Computed values

crystal, space group, case, experiment, theory, remark, result
LaNiBN, "P4/nmm, #129", "biaxial ε∥ = +1.5%, (100) plane", "unstrained LaNiBN (P4/nmm): a = 3.73, c = 7.64 Å (diffraction)", GGA-PBE, -, lattice constant c 7.609 Å; crystallographic density Dx 6.942 g/cm3; mean nearest-neighbor separation 1.907 Å; shortest La–X distance (X in the first shell) 2.574 Å; longest La bond length in the first coordination shell 3.118 Å; strain perpendicular to the (100) plane -1.528 %
Sn3PbSe2Te2, "I4/mmm, #139", "biaxial ε∥ = +1.5%, (001) plane", -, DFT-LDA, "doubtful: the k-mesh, or the interpolation on it, may be too coarse", lattice constant c 12.19 Å; mean nearest-neighbor separation 3.038 Å; shortest Se–X distance (X in the first shell) 3.046 Å
PbZnO2, P4mm, -, -, r²SCAN+rVV10, doubtful, lattice constant c 4.118 Å
LiBeAs, "P4/nmm, #129", under uniaxial strain of -2% in the [100] direction, "unstrained LiBeAs (ZrSiS type, P4/nmm): a = 3.749, c = 6.219 Å (single crystal, X-ray diffraction), density = 3.41 g/cm³ (single crystal)", DFT-LDA, -, lattice constant c 6.096 Å; crystallographic density Dx 3.726 g/cm3; mean nearest-neighbor separation 2.382 Å; shortest As–X distance (X in the first shell) 2.276 Å; longest As bond length in the first coordination shell 2.303 Å; average strain perpendicular to the loading direction 0.228 %
KYAl2Sb2, "Pmm2, #25", at p = 3 GPa, -, GGA-PBE, doubtful, lattice constant c 9.439 Å
Ni3S2, R32, +3.6% biaxial strain in the (11-20) plane, "unstrained Ni3S2 (heazelwoodite, rhombohedral, R32): a = 5.746, c = 7.134 Å; unstrained Ni3S2 (hexagonal, R32): density = 5.87 g/cm³ (298 K)", GGA-PBE, -, lattice constant c 7.388 Å; crystallographic density Dx 5.690 g/cm3; mean nearest-neighbor separation 2.249 Å; shortest Ni–X distance (X in the first shell) 2.242 Å; longest Ni bond length in the first coordination shell 2.613 Å; strain perpendicular to the (11-20) plane -3.202 %
scheelite-type samarium(III) arsenate, -, under uniaxial strain of -2.4% in the [100] direction, -, GGA-PBEsol, -, lattice constant c 11.38 Å; crystallographic density Dx 6.590 g/cm3; mean nearest-neighbor separation 1.830 Å; shortest O–X distance (X in the first shell) 1.716 Å; longest O bond length in the first coordination shell 1.721 Å; average strain perpendicular to the loading direction 0.936 %
B3N2Sb, "P63/mmc, #194", -, -, rVV10, doubtful, lattice constant c 20.15 Å
ZnCdGe2O6, "R3, #146", -, -, GGA-PBE, doubtful, lattice constant c 14.65 Å; Zn-site bond length averaged over the 6 nearest neighbours 2.246 Å
In3Ga3N4As2, P3m1, -0.5% biaxial strain in the (10-10) plane, -, GGA-PBE, -, lattice constant c 18.07 Å; crystallographic density Dx 5.987 g/cm3; mean nearest-neighbor separation 2.190 Å; shortest As–X distance (X in the first shell) 2.362 Å; longest As bond length in the first coordination shell 2.511 Å; strain perpendicular to the (10-10) plane 0.392 %
Pt2In3Ga, "P-4m2, #115", under uniaxial strain of -1% in the [100] direction, -, GGA-PBE, -, lattice constant c 6.415 Å; crystallographic density Dx 10.40 g/cm3; mean nearest-neighbor separation 2.732 Å; shortest Pt–X distance (X in the first shell) 2.697 Å; longest Pt bond length in the first coordination shell 2.807 Å; average strain perpendicular to the loading direction 0.377 %
HfNbO4, "P-4m2, #115", under uniaxial strain of -1.5% in the [100] direction, -, GGA-PBEsol, -, lattice constant c 5.048 Å; crystallographic density Dx 8.855 g/cm3; mean nearest-neighbor separation 2.042 Å; shortest O–X distance (X in the first shell) 2.023 Å; longest O bond length in the first coordination shell 2.577 Å; average strain perpendicular to the loading direction 0.490 %
PtCoOSe, "R3m, #160", "biaxial ε∥ = -1.2%, (10-10) plane", -, GGA-PBE, -, lattice constant c 19.76 Å; crystallographic density Dx 10.28 g/cm3; mean nearest-neighbor separation 2.062 Å; shortest O–X distance (X in the first shell) 1.985 Å; longest O bond length in the first coordination shell 2.058 Å; strain perpendicular to the (10-10) plane 1.545 %
GaAlN2, P3m1, +1% biaxial strain in the (10-10) plane, -, GGA-PBEsol, -, lattice constant c 15.43 Å; crystallographic density Dx 4.678 g/cm3; mean nearest-neighbor separation 1.920 Å; shortest N–X distance (X in the first shell) 1.910 Å; longest N bond length in the first coordination shell 1.977 Å; strain perpendicular to the (10-10) plane -0.626 %
LaLuAl2O6, "P-3m1, #164", -, -, GGA-PBE, doubtful, lattice constant c 11.46 Å; Lu-site bond length averaged over the 6 nearest neighbours 2.273 Å
β-Sn3N4, P63/m, +1% biaxial strain in the (11-20) plane, "unstrained Sn3N4 (γ, spinel, Fd-3m): density = 7.42 g/cm³", GGA-PBE, -, lattice constant c 3.506 Å; crystallographic density Dx 5.653 g/cm3; mean nearest-neighbor separation 2.057 Å; shortest Sn–X distance (X in the first shell) 2.049 Å; longest Sn bond length in the first coordination shell 2.083 Å; strain perpendicular to the (11-20) plane -1.186 %